Computed values

When GaC in P6_3/mmc (on the lattice of NbC) is calculated with WC, the calculated band gap is 0.0 eV.

When CaY2CrO6 in R-3 is calculated with DFT (PBEsol), the magnetic moment is 0.2 μB/atom.

We ran SevenNet-l3i5 (machine-learned potential) on Ag5NiSn2 in Pmm2 (+2.25% shear strain between [001] and [010]) and found that its energy relative to the unstrained cell is 0.412 meV/atom and its shear stress is 0.329 GPa.

When MnCoNi2 in Pmmm is calculated with DFT (PBE) (remark: doubtful: it includes the strain energy of another functional's geometry), the formation energy is 0.0 eV/atom.

We ran DFT-LDA on ZnZrO2Se in P4/mmm (on the lattice of CdZrO2Se) and found that its density of states within about 0.2 eV of the Fermi level is 0.268 states/eV per atom.

When ordered MgS0.6Te0.4 in R3m is calculated with DFT (PBE) (remark: without LO-TO splitting), the highest zone-center phonon is 381 cm-1.

We ran rSCAN on Ge5SiN8 in R-3m (-3.6% uniaxial strain along [1-100]) (remark: doubtful) and found that its hole mass (harmonic mean over directions) is 0.794 m_e.

When AuAg5Cl6 in R3 is calculated with DFT (PBE), the formation energy is -0.4 eV/atom.

We ran r2SCAN meta-GGA on Lu2YSc3O9 in P3m1 (+3% biaxial strain in the (0001) plane, other dimensions held) and found that its hole mass (harmonic mean over directions) is 1.032 m_e, its energy relative to the unstrained cell is 26.48 meV/atom and its mean in-plane stress, positive in tension is 11.44 GPa.

We ran revPBE on HfGeO4 in P-4m2 (remark: doubtful: it includes the strain energy of another functional's geometry) and found that its formation energy is -2.1 eV/atom.

When NiFe in Pmmn is calculated with DFT (PBEsol), the volume is 11 Å³/atom. Experimentally, NiFe (P4/mmm) has a volume of 11.49 Å³/atom (diffraction).

We ran PBE+D3(BJ) on ordered In0.75Ga0.25S in Pm (remark: doubtful) and found that its mean electronic relative permittivity is 7.026 and its long-wavelength refractive index (mean over directions) is 2.651.